We ran r²SCAN+U on V5MnO12 (No. 12) and found that its volume per atom is 11.6 A^3/atom. We ran r2SCAN meta-GGA on SnCaO3 (No. 62) and found that its volume per atom is 12.4 A^3/atom. Experiment gives it a volume of 12.42 Å³/atom (diffraction).